According to PBEsol, Mg3O5Zn2 in Immm has a volume of 9.5 Å³ per atom. According to PBE, AlGa3In2N6 in Cm has a volume of 12.9 Å³ per atom. Experiment gives TiO2 (P42/mnm) a volume of 10.39 Å³/atom (300 K, diffraction). According to r2SCAN, titanium dioxide(B) has a volume of 12.0 Å³ per atom. According to r2SCAN+D4, Al2GaLi3O6 in C2/m has a volume of 8.2 Å³ per atom. According to PBEsol, Ca3S2Se in P-6m2 has a volume of 23.5 Å³ per atom. At the PET-MAD-S 1.6 (machine-learned potential) level, AlGa5P5Sb in Cm shows a volume of 21.6 Å³ per atom. According to PBEsol, Mg2ZnO3 in Immm has a volume of 9.5 Å³ per atom. In experiments on ZrAs2 (Pnma), the volume is 18.87 Å³/atom (diffraction). At the PET-OMat-S (machine-learned potential) level, zirconium diarsenide in Pnma shows a volume of 19.3 Å³ per atom. At the SevenNet-l3i5 (machine-learned potential) level, Sn2GeSiO8 in I-4 shows a volume of 10.5 Å³ per atom. According to PET-OMAD-S (machine-learned potential), Al4As3P in Pmm2 has a volume of 22.2 Å³ per atom. In experiments on NaAuF4 (I4/mcm), the volume is 13.90 Å³/atom (diffraction). According to PBEsol, sodium tetrafluoroaurate in I4/mcm has a volume of 13.9 Å³ per atom. According to PET-OMAD-S (machine-learned potential), TaNbW2 in C2/c has a volume of 16.5 Å³ per atom.